How well do first-principles methods describe Tc2O7 (Pbca)?

### Formation energy
| source | value | notes |
|---|---|---|
| r²SCAN | -1.381 eV/atom | calculated |
| r²SCAN+rVV10 | -1.387 eV/atom | calculated |
| measured | -266 kcal/mol, or -1.28 eV/atom | formation enthalpy, 298 K |
| measured | -1114 kJ/mol, or -1.283 eV/atom | formation enthalpy |
| measured | -1112.9 kJ/mol, or -1.2817 eV/atom | formation enthalpy, 298 K |
| measured | -1115.4 kJ/mol, or -1.2844 eV/atom | formation enthalpy, 298 K |

### Density
| source | value | notes |
|---|---|---|
| r²SCAN+rVV10 | 3.91 g/cm³ | calculated |
| r²SCAN | 3.58 g/cm³ | calculated |
| measured | 3.5 g/cm³ | - |

### Volume
| source | value | notes |
|---|---|---|
| r²SCAN+rVV10 | 14.53 Å³/atom | calculated |
| r²SCAN | 15.85 Å³/atom | calculated |
| measured | 15.97 Å³/atom | diffraction |